First-principles data

1. B2 CuZr, (111) biaxial strain, ε = +2%: PET-MAD-S 1.6 (machine-learned potential) volume 17.6 Å³ per atom
2. EuPrAg$_{5}$Si (Cmcm): PBE+U volume 23.2 Å³ per atom
3. AsTe (Fm-3m): PBEsol volume 25.0 Å³ per atom
4. Ni$_{4}$Cu$_{3}$Al$_{11}$ (Amm2): PBE volume 14.3 Å³ per atom
5. Fe$_{2}$ZrSi$_{2}$ (I4/mmm): SevenNet-l3i5 (machine-learned potential) volume 13.8 Å³ per atom
6. BiAlO3 (R-3c): MACE-MPA-0 (machine-learned potential) volume 11.2 Å³ per atom
7. ZnCdTe$_{2}$ (P$\bar{4}$m2), pressure: 4.5 GPa: PBEsol volume 29.2 Å³ per atom
8. NbRuCuAl (Pmmm), (001) biaxial strain, ε = +2.4%: MACE-MPA-0 (machine-learned potential) (remark: doubtful: it relaxed to a cell whose proportions differ from the given one's by over 8%) volume 15.0 Å³ per atom
9. SnGe4Si (Imm2), +1% biaxial strain in the (001) plane: PBE volume 25.8 Å³ per atom
10. Sn$_{5}$C$_{3}$ (P$\bar{4}$3m): PBE volume 20.9 Å³ per atom
11. Cu$_{2}$Al$_{3}$ (P$\bar{3}$m1): PBEsol volume 14.5 Å³ per atom
12. Rb$_{2}$Sr$_{8}$Si$_{3}$S$_{5}$ (Fmm2): PBE volume 32.0 Å³ per atom
13. AuAg$_{2}$Bi$_{2}$ (Cmce): PET-OMAD-S (machine-learned potential) volume 22.5 Å³ per atom
14. SnSiO$_{4}$ (P$\bar{6}$m2): r²SCAN volume 22.2 Å³ per atom
15. hexagonal Na$_{3}$Sb: PBE volume 30.0 Å³ per atom [lab value: volume = 29.48 Å³/atom (diffraction)]
16. YIn$_{2}$AlO$_{6}$ (R3): PBEsol volume 12.0 Å³ per atom